DFT results

intermetallic HfIr₅Al₄ (space group P4/mmm) by PET-OMat-S (machine-learned potential) -> elastic constant C44 93.58 GPa, ν_H 0.293, longitudinal sound velocity v_l (polycrystalline) 5.061 km s⁻¹, S-wave velocity of the polycrystalline material 2.737 km s⁻¹, θ_D from elastic constants 373.6 K
intermetallic Ti₄IrRh (101) surface (space group P4/mmm), 5.8 Å thick film by HSEsol+SOC (remark: doubtful: it includes the strain energy of another functional's geometry) -> surface energy γ 2.77 J m-2
Cu₅Ge (copper germanide) (space group Cmmm), (100) slab, 5.5 Å thick film by HISS -> calculated band gap E_g 0.00 eV
HfNbSn (space group I4/mmm) by PET-OMat-S (machine-learned potential) -> bulk modulus B_0 123 GPa
Sr₂GeSe₄ (space group Ama2), As_Se (3-fold site), on 1 of 16 sublattice sites by PBEsol+D3 -> cell spin magnetic moment 1 μB, largest atomic spin magnetic moment 0.626 μB
intermetallic Ca₃Ni₄In₄ (space group I4̄3m) by DFT-LDA (remark: doubtful: it includes the strain energy of another functional's geometry) -> formation enthalpy -0.34 eV per atom
Pb₂SSe (100) surface (space group Pmn2₁), 8.6 Å thick film by GGA-PBEsol -> surface energy γ 0.33 J m-2
orthorhombic lanthanum cuprate by r²SCAN -> a 5.312 Å, unit cell dimension b 13.14 Å, c-axis length 5.464 Å, crystallographic density D_x 7.060 g cm⁻³, ⟨d_NN⟩ 2.148 Å, average distance d_avg from Cu to the 4 nearest atoms 1.909 Å [experiment: a = 5.352, b = 13.157, c = 5.4 Å (diffraction, on the paper's own axes), density = 7.03 g/cm³ (single crystal, annealed in N2)]